- orthorhombic V4KO2F5 in #25: r2SCAN+U volume 12 Å³ per atom
- LuTaO4 in I41/a: HSE06+D3 volume 12 Å³ per atom; vs expt.: LuTaO4 (P2/c): volume 11.92 Å³/atom (diffraction)